Simulation summary

* Ni3Be in Pm-3m, no spin: DFT (PBE) theoretical band-gap energy 0.00 eV
* TaS2Cl2 in C2/m: HSE06 hybrid DFT theoretical band-gap energy 2.17 eV
* Na2(NO3)I in P2/c: GW (G0W0 from r²SCAN) theoretical band-gap energy 5.92 eV
* AcPd2P2 in I4/mmm: r2SCAN meta-GGA theoretical band-gap energy 0.00 eV
* CO2 in Pa-3: DD-r²SCANH theoretical band-gap energy 12.20 eV
* LuAuSn in P-6m2, spin-unpolarized: r²SCAN+rVV10 theoretical band-gap energy 0.00 eV
* PdP2H2 in P2_1/c: HSE06 hybrid DFT theoretical band-gap energy 2.16 eV
* La2MgSnO6 in R-3: HSE06 hybrid DFT theoretical band-gap energy 5.98 eV
* Lu2HgS4 in P-1: r2SCAN meta-GGA theoretical band-gap energy 2.16 eV
* ScGeSbO6 in P321: r2SCAN meta-GGA theoretical band-gap energy 3.80 eV
* Li2PdO3 in C2/m: r²SCAN+rVV10 theoretical band-gap energy 1.87 eV [experiment: band gap = 2.29 eV (UV-vis diffuse reflectance)]
* Y2CdSe4 in P2/c: r2SCAN meta-GGA theoretical band-gap energy 2.33 eV
* Cd3S2F2 in P42/nmc: HSE06 hybrid DFT theoretical band-gap energy 2.20 eV
* Cs3ScICl5 in Cc: HSE06 hybrid DFT theoretical band-gap energy 4.76 eV
* Cu2MgGeO4 in C2/c: HSE06 hybrid DFT theoretical band-gap energy 2.64 eV
* Ca3SbAs in Pnma: HSE06 hybrid DFT theoretical band-gap energy 1.27 eV